| Compound | Space group | System | experiment | Method | Calculated bandgap energy [eV] |
|---|---|---|---|---|---|
| AuS$_{2}$Tl | Cmcm | constrained to the KAuS$_{2}$ lattice | - | r2SCAN | 0.85 |
| 4H-SiC | P63mc | - | band gap 3.26 eV (4H, 300 K) | GLLB-SC | 3.65 |
| ordered Ba$_{1.5}$Sr$_{0.5}$GeO$_{4}$ | Amm2 | - | - | WC | 2.48 |
| FeNiP | P-62m | constrained to the FeNiAs lattice | - | WC | 0.00 |
| TlGaTe2 | I4/mcm | - | band gap 1.2 eV (indirect) | r2SCAN | 0.89 |
| Br$_{2}$Cl$_{2}$In$_{2}$Pb | C2/m | +2.4% (001) biaxial strain, out-of-plane dimension fixed | - | DD-r2SCANH | 3.13 |
| FeSi-type CoGe | - | biaxially strained by +1.5% in the (111) plane | unstrained CoGe (P213): band gap 0 eV (metallic, no gap) | optPBE-vdW | 0.00 |
| AsOFCl2 | P21/c | at 4 GPa | - | N12-SX | 4.86 |
| Ca$_{2}$CuF$_{8}$ | C2/m | biaxially strained by +1% in the (010) plane | - | HSE06 | 1.12 |
| HfLi$_{2}$SSe$_{2}$ | C2/m | - | - | HSE06 | 1.63 |
| CaO$_{3}$P | R-3 | - | - | HSE06 | 2.67 |
| CuNiSe$_{4}$Zn$_{2}$ | I-42m | - | - | r2SCAN | 0.00 |